Computed values

Task: estimate the DFT (PBEsol) result for FeCo2Ge (Fm-3m).
Answer: magnetic moment per atom 1.33 μ_B/atom
Experimentally, it has a saturation moment per atom of 1.525 μB (polycrystal, magnetometry).

Task: estimate the r2SCAN+D3(BJ) result for S-site As (site 4 of 6) in SnHfS₃Se (P3m1, No. 156) (substituted fraction x = 1/18) (remark: doubtful: the moment doesn't fit the electron count, so bands are partly filled on this k-mesh).
Answer: cell spin magnetic moment 0.824 μB and maximum site-projected spin moment 0.286 μB

Q: What does HSE06 hybrid DFT give for the (110) surface plane of PdIrNb₂ (P4/mmm, No. 123) (6.0 Å thick film) (remark: doubtful: it includes the strain energy of another functional's geometry)?
A: The surface energy γ is 2.42 J/m2.

Q: What does HSE12s+SOC give for In₃MgSr₄ (R3̄m, No. 166)?
A: The average DOS within approximately ±0.4 eV of the Fermi level is 0.537 states/eV per atom.

Q: What does DFT (PBEsol) give for a neutral O vacancy defect (5-fold site) in Ta₃Sr₂NaO₉ (P3̄m1, No. 164) (30-atom simulation cell, with respect to the elemental phases)?
A: The ΔEf is 6.55 eV.

Task: estimate the HSE06 hybrid DFT result for the (112̄0) surface plane of NbTa₂CN₂ (P3m1, No. 156) (8.9 Å thick film).
Answer: theoretical band gap Eg 0.00 eV

Task: estimate the r2SCAN meta-GGA result for Ir-site Ni (4-fold site) in Ir₃AgLa₂Ge₄ (C222, No. 21) (substituted fraction x = 1/9).
Answer: average DOS within approximately ±0.4 eV of the Fermi level 0.562 states/eV per atom

Q: What does r2SCAN meta-GGA give for a neutral Ir antisite on the W site in CoIrW₂ (P4/mmm, No. 123) (calculated in a cell of 32 atoms)?
A: The average DOS within approximately ±0.4 eV of the Fermi level is 0.532 states/eV per atom.

Task: estimate the HSEsol result for the (110) surface of Ba3Sc2Bi4 (C2/m) (13.8 Å film) (remark: doubtful: the k-mesh, or the interpolation on it, may be too coarse).
Answer: ionization potential 3.68 eV

Q: What does SOGGA11 give for Al₂Co₆Rh₆NbTa (Imm2, No. 44)?
A: The average DOS within approximately ±0.4 eV of the Fermi level is 1.191 states/eV per atom.

Q: What does HSE06 hybrid DFT give for a (112̄0) slab of ruthenium monoboride (≈7-Å-thick layer)?
A: The average DOS within approximately ±0.2 eV of the Fermi level is 0.249 states/eV per atom.

Q: What does r2SCAN meta-GGA give for Al-site Si (2-fold site) in Al₅Ru (I4/mcm, No. 140) (2.5% Si substitution)?
A: The average DOS within approximately ±0.4 eV of the Fermi level is 0.405 states/eV per atom.

Q: What does r2SCAN meta-GGA give for the (010) surface plane of AgW₇ (Cmmm, No. 65) (4.4 Å thick film)?
A: The average DOS within approximately ±0.2 eV of the Fermi level is 0.774 states/eV per atom.

Q: What does HSEsol give for a neutral interstitial H atom in LaLuO₂ (R3̄m, No. 166) (calculated in a cell of 28 atoms)?
A: The average DOS within approximately ±0.4 eV of the Fermi level is 0.171 states/eV per atom.

Q: What does HSE06 hybrid DFT give for Y substituting for Ta in KTaO3 (Pm-3m) (1 in 7)?
A: The theoretical largest gap near EF is 3.627 eV, the theoretical E_LUMO − E_HOMO is 0.000 eV, the cell spin magnetic moment is 1.998 μB and the maximum site-projected spin moment is 0.122 μB.
When undoped KTaO3 (perovskite, Pm-3m) is measured, the band gap is 3.5 eV (approximate).

Q: What does r2SCAN-L give for Cd₄BeSSe₄ (R3m, No. 160) (remark: doubtful: it includes the strain energy of another functional's geometry)?
A: The formation enthalpy is -0.68 eV atom⁻¹.